Computed values

Q: What does WC give for AsCaCdI (Pmm2)?
A: The cell volume per atom is 37.2 Å³ per atom.

Task: estimate the PET-OMat-S (machine-learned potential) result for MnFeCo5Pd (P4/mmm).
Answer: cell volume per atom 11.7 Å³ per atom

Q: What does DFT (PBEsol) give for TiTaGe2Si2 (F222)?
A: The cell volume per atom is 14.8 Å³ per atom.

Task: estimate the revPBE result for AlN<sub>3</sub>Sc<sub>2</sub> (Cmc2<sub>1</sub>).
Answer: cell volume per atom 12.7 Å³ per atom

Q: What does DFT (PBE) give for AlAuTe<sub>2</sub> (Cm)?
A: The cell volume per atom is 32.5 Å³ per atom.

Task: estimate the PET-MAD-S 1.6 (machine-learned potential) result for CdSi<sub>3</sub>Sr (I4mm).
Answer: cell volume per atom 21.1 Å³ per atom

Task: estimate the PET-OMAD-S (machine-learned potential) result for CuPt-ordered As<sub>2</sub>GaIn.
Answer: cell volume per atom 25.5 Å³ per atom

Q: What does DFT (PBE) give for MoTaZr (Cmmm)?
A: The cell volume per atom is 18.8 Å³ per atom.

Q: What does r2SCAN+D3(BJ) give for GaS (R-3m)?
A: The cell volume per atom is 21.7 Å³ per atom.
As measured, GaS (P63/mmc) has a volume of 21.57 Å³/atom (diffraction).

Task: estimate the SevenNet-0 (machine-learned potential) result for B2 MnRh.
Answer: cell volume per atom 14.1 Å³ per atom
In experiments on it, the volume is 14.10 Å³/atom (diffraction).

Task: estimate the DFT (PBE) result for GeO<sub>4</sub>Si (C222<sub>1</sub>).
Answer: cell volume per atom 15.3 Å³ per atom

Q: What does WC give for Mo<sub>2</sub>Si<sub>10</sub>W<sub>3</sub> (Fmmm)?
A: The cell volume per atom is 13.5 Å³ per atom.

Q: What does PBE+D3(BJ) give for Bi<sub>3</sub>S<sub>3</sub>SbTe<sub>3</sub> (Cm)?
A: The cell volume per atom is 29.3 Å³ per atom.

Q: What does MACE-MPA-0 (machine-learned potential) give for HfO<sub>3</sub>Zn (R3c) (remark: doubtful)?
A: The cell volume per atom is 12.1 Å³ per atom.

Q: What does DFT (PBEsol) give for Mg<sub>6</sub>SiSn<sub>2</sub> (Immm)?
A: The cell volume per atom is 24.0 Å³ per atom.

Q: What does PET-OMat-S (machine-learned potential) give for GaAl5As6 (C2/m)?
A: The cell volume per atom is 19.0 Å³ per atom.